formula  symmetry  experiment  functional  result
stishovite (SiO₂)  No. 136  volume 7.79 Å³/atom (diffraction)  r2SCAN meta-GGA  volume per atom 7.8 Å^3/atom
AgGaSn  No. 160  -  PET-MAD-S 1.6 (machine-learned potential)  frequency of the lowest Γ-point optical mode (negative values denote imaginary frequencies) 32.42 1/cm